Calculated properties

1. Fe5Co2 (0001) (space group R-3m, #166), film thickness 11.3 Å: PBEsol+DMFT largest lasting moment of a d shell in the paramagnet 2.613 μB, largest instantaneous moment of a d shell 2.808 μB
2. niobia (space group Pmmn, #59): PBEsol (remark: doubtful: it includes the strain energy of another functional's geometry) formation energy -2.66 eV per atom; vs experiment: Nb2O5 (high-temperature form, P2/m): formation enthalpy -454 kcal/mol (298 K)
3. InAl3P2Sb2 (11-20) (space group P3m1, #156), film thickness 10.4 Å: HSE06 calculated band gap 1.60 eV
4. SrTa2O6 (space group C2/m): HSE06 volume 14.7 Å³ per atom; vs experiment: SrTa2O6 (Pnma): volume 13.12 Å³/atom (diffraction)
5. CaYRh4Sn2 (space group P-6m2), (11-20) surface, 11.1 Å film: HSE06 calculated band gap 0.00 eV
6. Sr2Ni4MgZn5 (space group Cmmm, #65): PET-OMat-S (machine-learned potential) formation energy -0.22 eV per atom
7. Na4FeO3 (space group Cc, #9), neutral V(Na) center (site 4 of 4), 32-atom cell, chemical potentials of the pure elements: PBEsol formation energy 1.13 eV
8. germanium disulphide (space group P42/nmc, #137), Te(S) center, 1 in every 16 substituted: LDA+SOC (remark: doubtful: it includes the strain energy of another functional's geometry) substitution energy 0.97 eV
9. B8 aluminum monophosphide: r²SCAN-L formation energy -0.42 eV per atom; vs experiment: AlP (F-43m): formation enthalpy -39.3 kcal/mol (298 K)
10. NaInSi2O6 (space group C2/c), Al substituting for Si, 1 in 8: PBEsol net spin moment of the cell 0.995 μB, largest spin moment on one atom 0.323 μB
11. TaPt4Zn3 (space group P4/mmm, #123): r²SCAN+SOC density of states within about 0.4 eV of the Fermi level 0.335 states/eV per atom
12. Zr3Ga5 (100) (space group Cmcm, #63), film thickness 8.8 Å: HISS work function 3.97 eV
13. Ca4Al3GaAs4O4 (space group Cm, #8): PBEsol hole mass (harmonic mean over directions) 0.281 m_e, energy of mixing from CaAlAsO and CaGaAsO in the P63mc structure 0.890 meV/atom
14. InAlCl6 (space group C2, #5), ultrathin sheet, N = 3 layers: HSE06+D3 electron affinity 3.55 eV
15. Co2HfSi2 (space group I4/mmm, #139), Cu(Si) center, 1 in every 10 substituted: AM05 density of states within about 0.4 eV of the Fermi level 0.597 states/eV per atom
16. Sc3Ni4Ge2Si2 (space group Immm, #71): LDA density of states within about 0.4 eV of the Fermi level 0.530 states/eV per atom
17. In3GaAl3N7 (space group R3m, #160), neutral V(Al) center (site 2 of 3), 42-atom cell, chemical potentials of the pure elements: r²SCAN+D4 formation energy 8.41 eV
18. Zr3S (space group I-4): PBEsol elastic constant C33 234.8 GPa, elastic constant C44 52.09 GPa, Poisson's ratio (Hill average) 0.302, longitudinal speed of sound in a polycrystal 5.527 km/s, transverse speed of sound in a polycrystal 2.942 km/s, elastic Debye temperature 368.4 K
19. Nb2Al3Pt3 (space group Pmmn, #59): PBEsol elastic Debye temperature 360.1 K
20. TiNbMnRu (space group F-43m), (110) surface, 6.5 Å film: r2SCAN (remark: doubtful) surface energy 2.40 J/m²
21. Cd2Hg2ZnTe5 (100) (space group I-4m2, #119), film thickness 9.1 Å: PBEsol ionization energy 5.03 eV
22. Rb2TcF6 (space group P-3m1, #164), neutral Tc(i) center, cell size N_atoms = 27: PBEsol (remark: doubtful: the average over energy may be far from the value at the Fermi level itself, and can even change the other way) density of states within about 0.4 eV of the Fermi level 0.494 states/eV per atom
23. CdSb2O6 (space group P-31m, #162), Mo(Sb) center, 1 in every 6 substituted: revTPSS net spin moment of the cell 0.926 μB, largest spin moment on one atom 0.688 μB
24. cobalt phosphoselenide (001) (space group P213, #198), film thickness 13.8 Å: r²SCAN+rVV10 surface energy 1.41 J/m²